Computed values

HISS gives La2CoAlO6 (R-3) a calculated band gap of 5.10 eV.

HSE06 hybrid DFT predicts that ordered Ba0.5Sr0.125Ca0.375Te (R-3m) has a calculated band gap of 2.24 eV.

GGA-PBEsol predicts that Cs3Bi2Cl9 (P321) has a calculated band gap of 3.01 eV. Experiment gives Cs3Bi2Cl9 (Pnma) an optical gap of 3.28 eV (spectroscopic ellipsometry).

HSE06 hybrid DFT gives ordered TiW0.5Mo0.5C2 (R3m) a calculated band gap of 0.00 eV.

HSE06 hybrid DFT predicts that the (001) rock-salt CrN surface (18.2 Å thick film) (remark: not the ground state) has a calculated band gap of 0.00 eV.

r2SCAN+SOC gives the (11-20) surface of WMo3Ru4 (P-6m2) (5.5 Å film) a calculated band gap of 0.00 eV.

HISS gives the (110) ordered Mg0.5Cd0.5S0.5Se0.5 surface (P4/mmm) (13.6 Å thick film) a calculated band gap of 1.16 eV.

rMS-RPBEl predicts that the (110) surface of PtAg5 (P4/mmm) (8.0 Å film) has a calculated band gap of 0.00 eV.